Calculated properties

Co2RhNi3Mg6 (space group Immm) by r²SCAN+SOC → volume 13.7 Å³ per atom
PbCaF4 (space group I41/amd, #141) by r²SCAN+rVV10+SOC → volume 15.1 Å³ per atom
Ag2Sb (space group Fm-3m) by DFT-r2SCAN → volume 23.3 Å³ per atom
Cr5S4 (space group I4/m, #87) by PET-OMat-S (machine-learned potential) (remark: not the ground state) → volume 13.4 Å³ per atom
Mg3HgS4 (space group P-43m, #215) by PET-OMAD-S (machine-learned potential) → volume 23.1 Å³ per atom
ScRhIr2 (space group P4/mmm) by MS-B86bl → volume 14.9 Å³ per atom
HfPbSi2O8 (space group I-4m2, #119) by DFT-PBEsol → volume 11.2 Å³ per atom
Hf2CSe (space group R3m, #160) by DFT-PBEsol → volume 15.4 Å³ per atom
GeO2 (germanium oxide) (space group Pna21, #33) by SevenNet-0 (machine-learned potential) → volume 16.3 Å³ per atom; vs experiment: GeO2 (P42/mnm): volume 9.22 Å³/atom (diffraction)
KAg2SbSe4 (space group I-42m, #121), +0.5% (100) biaxial strain by DFT-HSE06 → volume 29.8 Å³ per atom
Mg2La2Pd (space group I4/mmm, #139), +1.5% (001) biaxial strain by HSEsol → volume 26.9 Å³ per atom
N (nitrogen) (space group P63/mmc, #194), uniaxially strained by +1.5% along [11-20] by rev-vdW-DF2 (remark: doubtful: two programs disagree under rev-vdW-DF2) → volume 22.1 Å³ per atom